{"formula": "MgNi3CoMnO7", "sg": "C2/m", "xc": "DFT-HSE06", "maximum local moment m_max [μ_B]": 2.69, "μ_0M_s [T]": 0.37, "energy gain of the FM state over the most stable alternative spin configuration [meV per magnetic atom]": -65}
{"formula": "Mo2O5", "sg": "C2/m", "xc": "r2SCAN+U", "average volume per atom [A^3/atom]": 17.6}
{"formula": "Nd3Tb3CrSbTe", "sg": "P-6", "case": "(12-30) surface", "xc": "DFT-PBEsol", "surface energy γ [J m⁻²]": 0.95}
{"formula": "N3S3Cl3", "sg": "P2_1/m", "xc": "HSE06+D3", "enthalpy of formation [eV per atom]": 0.24}
{"formula": "MnPdPt", "sg": "Pnma", "case": "(210) surface", "xc": "DFT-r2SCAN", "work function φ [eV]": 4.85}
{"formula": "LaMoN3", "sg": "Pna21", "case": "(100) surface", "xc": "DFT-r2SCAN", "surface energy γ [J m⁻²]": 1.36}
{"formula": "(103) anti-K2NiF4-type Ba4As2O surface", "xc": "r2SCAN+rVV10", "remark": "perhaps lowered by a distortion", "surface energy γ [J m⁻²]": 0.62}
{"formula": "(11-20) Fe2Co3Ge surface", "sg": "P-3m1", "xc": "DFT-r2SCAN", "work function φ [eV]": 4.79}
{"formula": "Ga2Te3", "sg": "C2/m", "case": "spin polarisation off", "xc": "r2SCAN+rVV10", "average volume per atom [A^3/atom]": 32.0}
{"formula": "half-Heusler TiNiSn", "xc": "DFT-r2SCAN", "average volume per atom [A^3/atom]": 17.2, "expt.": "volume 17.44 Å³/atom (diffraction)"}
{"formula": "SrCaCrTiO6", "sg": "P42/n", "xc": "r2SCAN+U", "maximum local moment m_max [μ_B]": 1.69, "μ_0M_s [T]": 0.21, "energy gain of the FM state over the most stable alternative spin configuration [meV per magnetic atom]": 1}
{"formula": "C21N", "sg": "P-1", "case": "spin polarisation off", "xc": "r2SCAN+rVV10", "compression modulus [GPa]": 166}